formula; symmetry; system; method; remark; result; observed
CrPd5P; P4/mmm, No. 123; -; DFT-LDA; -; "mean density of states in a window of roughly ±0.4 eV centred on EF 0.700 states/eV per atom; spin polarisation in the vicinity of the Fermi level 73.61 %; maximum site-projected spin moment 3.042 μ_B"; -
(100)-oriented YCuOSe surface; P4/nmm, No. 129; 9.6 Å thick film; r²SCAN; -; surface energy per unit area 0.99 J m⁻²; -
Co2PtAl3; -; (110)-oriented slab, thickness: approx. 8 Å, indexing: ordered cell; HISS; -; computed band gap Eg 0.00 eV; -
NbTe5; Cmcm, No. 63; Hf substituting for Nb (HfNb), sublattice concentration 1/6; TM; doubtful: it includes the strain energy of another functional's geometry; ΔE_sub -1.22 eV; -
ordered InP0.25As0.5Sb0.25; I-4, No. 82; neutral As antisite on the Sb site (AsSb), 32-site supercell, all Δμ = 0 relative to the elemental phases; r2SCAN+D4; doubtful: it includes the strain energy of another functional's geometry; ΔEf -0.34 eV; -
TiMo3STe7; Pm, No. 6; neutral Mo antisite on the Te site (MoTe) (site 4 of 7), 24-site supercell, all Δμ = 0 relative to the elemental phases; HSE; doubtful: it includes the strain energy of another functional's geometry; ΔEf 4.44 eV; -
SrNiRuGe2; F222; -; GGA-PBEsol; doubtful: it relaxed to a cell whose proportions differ from the given one's by over 8%; volume per atom 18.0 A^3/atom; -
Mo2CrRuN4; P3m1; (11-20) surface, 7.0 Å film; HSE; -; mean density of states in a window of roughly ±0.2 eV centred on EF 0.324 states/eV per atom; -
h-WO3; P6/mmm, No. 191; -; TASK; -; "computed maximum gap around the Fermi energy 1.317 eV; computed highest occupied to lowest unoccupied eigenvalue gap 1.317 eV"; WO3 (P6/mmm): band gap = 2.81 eV (nanostructure, UV-vis diffuse reflectance)
Mn2GeBr6; C2/m, No. 12; -; rMS-RPBEl; doubtful: it includes the strain energy of another functional's geometry; ΔEf -0.76 eV/atom; -
Ca2PtO4; Pbam; (100) surface, 5.7 Å film; r²SCAN; -; ionization energy 4.09 eV; -
Nb2ZnAl3; P6_3/mmc, No. 194; Li substituting for Zn (LiZn), sublattice concentration 1/6; r²SCAN; -; ΔE_sub 0.18 eV; -
Ag4Al3; C2/m; (110) surface, 8.3 Å film; GGA-PBEsol; doubtful; mean density of states in a window of roughly ±0.2 eV centred on EF 0.288 states/eV per atom; -
ordered Sr0.5Ca0.5Ga2; F-43m, No. 216; -; PET-OMAD-S (machine-learned potential); -; "isotropic shear modulus μ (Hill approximation) 32.67 GPa; polycrystalline Young's modulus (Hill) 80.49 GPa; elastic constant C11 92.33 GPa; elastic constant C12 28.82 GPa; elastic constant C44 33.30 GPa; Poisson's ratio (Hill) 0.232"; -
(001)-oriented TaSi surface; P2_13, No. 198; 10.0 Å thick film; LDA (VWN); doubtful: it includes the strain energy of another functional's geometry; surface energy per unit area 2.50 J m⁻²; -
HfZrTiN3; P-6m2, No. 187; C substituting for N (CN) (next to 3 Hf, 2 N and 3 Ti), sublattice concentration 1/24; r²SCAN; -; ΔE_sub 1.79 eV; -
(110)-oriented Zr2RuPd surface; P4/mmm, No. 123; 9.1 Å thick film; r²SCAN; -; computed band gap Eg 0.00 eV; -
(100)-oriented Ti2RuSi2 surface; P4/mbm, No. 127; 12.3 Å thick film; N12; -; electron work function 4.01 eV; -
ordered HfTa1.5Nb0.5C3; P-1, No. 2; neutral C self-interstitial (C_i), 24-atom simulation cell; GGA-PBEsol; -; mean density of states in a window of roughly ±0.4 eV centred on EF 0.290 states/eV per atom; -
(101)-oriented Ra2TeH2 surface; I4/mmm, No. 139; 4.2 Å thick film; GGA-PBEsol; -; ionization energy 3.13 eV; -
(100)-oriented FePd2Ni5 surface; I4/mmm, No. 139; 7.3 Å thick film; HSE; doubtful: it includes the strain energy of another functional's geometry; surface energy per unit area 1.55 J m⁻²; -
(10-10)-oriented SrAu2Cu surface; R-3m, No. 166; 5.1 Å thick film; r²SCAN; -; "average nearest-neighbor distance ⟨dNN⟩ 2.692 Å; separation of the film's two opposite outermost atomic planes 4.391 Å; shortest interatomic contact 2.538 Å"; -
ThOHCl; R-3m, No. 166; -; MACE-MPA-0+D3(BJ) (machine-learned potential); -; lowest zone-center optical phonon frequency (negative if imaginary) 60.85 cm-1; -
NbIrCo4; F-43m, No. 216; neutral Co vacancy (VCo), 24-site supercell, all Δμ = 0 relative to the elemental phases; HSE; doubtful: it includes the strain energy of another functional's geometry; ΔEf 0.25 eV; -
LuF3; Pm-3m; neutral Cu interstitial, 32-atom cell, Lu-rich; GGA-PBEsol; -; ΔEf 3.91 eV; -
(010)-oriented MgHf3Pt2 surface; Pmc2_1, No. 26; 8.0 Å thick film; r²SCAN; -; surface energy per unit area 1.68 J m⁻²; -
TiSi4C5; Cm; P substituting for C (site 3 of 5), 10% P; HSE; -; "computed maximum gap around the Fermi energy 1.785 eV; computed highest occupied to lowest unoccupied eigenvalue gap 0.000 eV"; -
(001)-oriented Ti6CoCu5 surface; C2/m, No. 12; 12.6 Å thick film; GGA-PBEsol; -; electron work function 4.04 eV; -
TaTi2Fe3As3; Amm2, No. 38; -; GGA-PBEsol; -; "density 9.328 g/cm³; average nearest-neighbor distance ⟨dNN⟩ 2.412 Å; a 3.700 Å; b-axis lattice constant 10.56 Å; c 6.098 Å; average distance from Ti to its 15 nearest neighbors 2.846 Å"; -
Zr2Si; I4/mcm; Ag substituting for Si, 1 in 8; GGA-PBEsol; -; mean density of states in a window of roughly ±0.4 eV centred on EF 0.728 states/eV per atom; -
(100)-oriented β-ZrSi surface; Cmcm, No. 63; 11.2 Å thick film; TM; doubtful: it includes the strain energy of another functional's geometry; surface energy per unit area 2.68 J m⁻²; -
CsSrBr3; R3c; (11-20) surface, 8.4 Å film; r²SCAN; -; electron affinity χ 1.87 eV; -